Computed values

With HSE06, we obtain for α-cristobalite silicon dioxide in #92 a mean atomic volume of 15.2 Å³/atom. In experiments on it, the volume is 14.36 Å³/atom (301 K, diffraction).
Calculations on Hf6TeSe3 in Amm2 (+1% biaxial strain in the (001) plane) with rVV10 yield a density of states within about 0.2 eV of the Fermi energy of 0.394 states/eV per atom, an E_strained − E_unstrained of 3.242 meV atom⁻¹ and a mean biaxial stress (tension positive) of 2.153 GPa.
With PET-OMat-S (machine-learned potential), we obtain for tetragonal AuCuSc10 in #139 a bulk modulus B of 55 GPa.
Calculations on Ag4TiTe4 in I-42m with LDA (remark: doubtful: it includes the strain energy of another functional's geometry) yield an E_form of -0.21 eV per atom.
Calculations on cubic GaScF6 in #225 with SOGGA11 yield a CBM effective mass of 0.82 m₀.
Calculations on cubic InFe2Nb in #225 ((110) biaxial strain, ε = -1%) with MACE-MPA-0 (machine-learned potential) yield a minimum optical phonon frequency ω_min at the Γ point (imaginary modes negative) of 167.9 1/cm.
Calculations on rhombohedral ordered AlP0.75As0.25 in #160 ((0001) biaxial strain, ε = -1.5%) with PBEsol+D3(BJ) yield a calculated bandgap of 1.06 eV.
Calculations on monoclinic ordered Zn0.25Cd0.75S0.25Se0.5Te0.25 in #8 with r2SCAN yield a hole conductivity effective mass (directional harmonic mean) of 0.272 m₀ and a mixing enthalpy with respect to Cm Zn4SSe2Te and Cm Cd4SSe2Te of 14.82 meV atom⁻¹.
With r2SCAN, we obtain for monoclinic AlZn2 in #12 (with the lattice vectors of Au2Al) a ⟨dNN⟩ of 2.731 angstrom and an average of the 12 shortest interatomic distances from the Zn site of 2.927 angstrom.
With PET-OMat-S (machine-learned potential), we obtain for tetragonal HgCu2SiSe4 in #121 an E_form of -0.28 eV per atom.
With PBEsol, we obtain for diamond-cubic Ge in Fd-3m a mean atomic volume of 22.9 Å³/atom. As measured, it has a volume of 22.63 Å³/atom (298 K, diffraction).
With GFN1-xTB (tight binding), we obtain for trigonal ordered CGe0.5Si4.5 in #156 (remark: without LO-TO splitting) a highest phonon wavenumber at q = 0 (without LO–TO splitting) of 657 1/cm.